First-principles data

Q: What does HISS give for CuBS$_{2}$ (space group No. 122)?
A: The band gap calculated with HISS is 3.23 eV and the offset of the lowest direct gap above the band gap calculated with HISS is 0.00 eV.
When CuBS2 (I-42d) is measured, the band gap is 3.61 eV (powder, UV-Vis diffuse reflectance).

Task: estimate the HISS result for PbThF$_{8}$ (space group No. 2).
Answer: band gap calculated with HISS 5.86 eV and offset of the lowest direct gap above the band gap calculated with HISS 0.08 eV

Q: What does HISS give for β-stannous fluoride (space group No. 19)?
A: The band gap calculated with HISS is 4.58 eV and the offset of the lowest direct gap above the band gap calculated with HISS is 0.71 eV.